Simulation summary

In the lab, Bi2MnTe4 (R-3m) shows a volume of 31.69 Å³/atom (diffraction). Within LAK, Bi2MnTe4 in R-3m is found to have a V/N of 35.4 A^3/atom.

As measured, Ba3MgNb2O9 (P-3m1) has a volume of 13.64 Å³/atom (diffraction). Within BLYP, 1:2 ordered perovskite barium magnesium niobate is found to have a V/N of 14.5 A^3/atom.

Experiment gives GdB6 (Pm-3m) a volume of 9.93 Å³/atom (diffraction). GdB6 in Pm-3m was studied in vdW-DF3-opt2, where its V/N equals 9.8 A^3/atom.

Experiment gives GeO2 (P42/mnm) a volume of 9.26 Å³/atom (diffraction). Within r2SCAN, at 300 K with vibrations, rutile germanium dioxide is found to have a V/N of 9.4 A^3/atom.

In the lab, Rh2VSn (I4/mmm) shows a volume of 15.04 Å³/atom (diffraction). Within LAK, Rh2VSn in I4/mmm, #139 is found to have a V/N of 16.0 A^3/atom.

In the lab, ZrB2 (P6/mmm) shows a volume of 10.18 Å³/atom (diffraction). AlB2-type zirconium diboride was studied in r2SCANh, where its V/N equals 10.2 A^3/atom.

In experiments on H4B2O4 (P21/c), the volume is 8.98 Å³/atom (273 K, diffraction). tetrahydroxydiboron (H4B2O4) in P21/c, #14 was studied in HSE06+D3, where its V/N equals 9.1 A^3/atom.

Experimentally, LaRhO3 (Pnma) has a volume of 12.43 Å³/atom (294 K, diffraction). lanthanum rhodate (LaRhO3) in Pnma, #62 was studied in vdW-DF2, where its V/N equals 13.7 A^3/atom.

In the lab, RbCaF3 (Pm-3m) shows a volume of 17.56 Å³/atom (diffraction). Within rVV10, cubic rubidium calcium fluoride is found to have a V/N of 17.8 A^3/atom.

In the lab, YAl3(BO3)4 (R32) shows a volume of 9.02 Å³/atom (diffraction). huntite-type YAB was studied in HSE, where its V/N equals 9.0 A^3/atom.

In experiments on LaB4 (P4/mbm), the volume is 11.21 Å³/atom (diffraction). Within r2SCAN+rVV10, lanthanum tetraboride (LaB4) in P4/mbm, #127 is found to have a V/N of 11.2 A^3/atom.

Experiment gives Cs2W3O9(TeO3) (P63) a volume of 16.03 Å³/atom (296 K, diffraction). Cs2W3O9(TeO3) in P63, #173 was studied in GGA-PBEsol, where its V/N equals 16.0 A^3/atom.

Within PET-MAD (a learned potential that was trained on r2SCAN), at its own relaxed structure and not DFT's, YAg2 in I4/mmm, #139 is found to have a V/N of 21.3 A^3/atom.

In experiments on BP (F-43m), the volume is 11.77 Å³/atom (diffraction). zinc-blende BP in F-43m was studied in r2SCANh, where its V/N equals 11.6 A^3/atom.

When BaZrO3 (Pm-3m) is measured, the volume is 14.73 Å³/atom (diffraction). Within PBE0, cubic barium zirconate is found to have a V/N of 14.7 A^3/atom.

Experimentally, CsCdInTe3 (C2/c) has a volume of 39.58 Å³/atom (293 K, diffraction). CsCdInTe3 in C2/c, #15 was studied in PBE0, where its V/N equals 41.4 A^3/atom.